Computed values

Formula  Symmetry  Case  Functional  Volume [A^3/atom]  expt.
NaH (sodium hydride)  Fm-3m, No. 225  external pressure of 12 GPa  DFT-PBEsol  10.3  NaH (Fm-3m) at ambient pressure: volume = 14.53 Å³/atom (diffraction)